Computed values

MACE-MPA-0 (machine-learned potential) predicts that delafossite CuRhO2 in R-3m has a lowest optical phonon frequency at Γ (imaginary shown as negative) of 119.4 cm^-1.
PBEsol gives B4 zinc oxide ((0001) biaxial strain, ε_∥ = +3.6%, ε_⊥ = 0) a reciprocal of the direction-averaged inverse hole effective mass of 0.345 m₀, a strain energy of 28.49 meV per atom and a mean in-plane stress σ_∥ (positive = tensile) of 10.16 GPa. In experiments on unstrained ZnO (wurtzite, P63mc), the hole mass is 0.59 m_e.
PBEsol predicts that zinc-blende ZnS in F-43m has an electron effective mass of 0.17 m₀. When it is measured, the electron mass is 0.34 m_e (zincblende, average mass at zone centre).
PBE+D3 predicts that lime (calcium oxide) (under an applied pressure of 15 GPa) has a calculated bandgap of 3.55 eV. In experiments on CaO (Fm-3m) at ambient pressure, the band gap is 6.9 eV (direct, from optical data).
PBEsol predicts that bcc niobium has a compression modulus of 183 GPa. As measured, it has a bulk modulus of 170.2 GPa (300 K).
PBEsol predicts that YCdPb in F-43m (remark: without LO-TO splitting) has a highest phonon wavenumber at q = 0 (without LO–TO splitting) of 152 cm^-1.
PBE gives KRbTe in F-43m a modulus of rigidity (Hill average) of 5.85 GPa, a Young's modulus (Voigt–Reuss–Hill average) of 15.12 GPa, a maximum zone-centre phonon frequency ω_max of the modelled cell of 91.20 cm^-1, an excess enthalpy over a mechanical mixture of Fm-3m K2Te and Fm-3m Rb2Te of 7.302 meV per atom, a Voigt-Reuss-Hill Poisson ratio ν_VRH of 0.294 and a speed of sound (longitudinal, polycrystalline) of 2.673 km/s.
PBE+SOC predicts that B2 RuHf has a density of states N(E) averaged over approximately E_F ± 0.2 eV of 0.231 states/eV per atom and an average electron speed at the Fermi level of 6.814 10⁵ m/s.
LDA predicts that c-boron phosphide ([001] axis strained uniaxially by +1.6%) has a cell volume per atom of 11.5 A^3/atom. Experiment gives unstrained BP (F-43m) a volume of 11.77 Å³/atom (diffraction).
PBE gives CsCl-type cobalt aluminide a density of states N(E) averaged over approximately E_F ± 0.4 eV of 0.424 states/eV per atom.
HSE06 predicts that cubic aluminum phosphide (under an applied pressure of 1.5 GPa) has a calculated bandgap of 2.28 eV. Experiment gives AlP (F-43m) at ambient pressure a band gap of 2.5 eV (4 K, excitonic edge of the indirect gap).
r²SCAN predicts that NiRhRu2 in P3m1 has a formation energy of 0.06 eV per atom.
LDA gives bcc sodium a C44 of 7.05 GPa and a Voigt-Reuss-Hill Poisson ratio ν_VRH of 0.349. In the lab, Na (Im-3m) shows a C44 of 4.34 GPa (bcc, single crystal, 299 K) and a Poisson's ratio of 0.34 (bcc, 298 K, annealed).
PBE predicts that rock-salt SrSe in Fm-3m has an electron effective mass of 0.38 m₀.
PBEsol predicts that zinc-blende cadmium selenide (-1.6% equibiaxial strain in (001)) has a ρ_calc of 5.684 g/cm3, a mean nearest-neighbour (NN) spacing of 2.629 Å, a smallest first-neighbour distance of cadmium of 2.629 Å, a maximum distance from Cd to its first-shell neighbors of 2.629 Å and a lattice strain perpendicular to the (001) planes of 2.289 %. As measured, unstrained CdSe (zinc blende, F-43m) has a density of 5.66 g/cm³.
PBEsol gives B20 AlPt in P2_13 an a-axis lattice constant of 4.868 Å, a ρ_calc of 12.78 g/cm3 and a mean nearest-neighbour (NN) spacing of 2.596 Å. In the lab, it shows a = 4.866 Å (FeSi type) and a density of 12.8 g/cm³ (X-ray).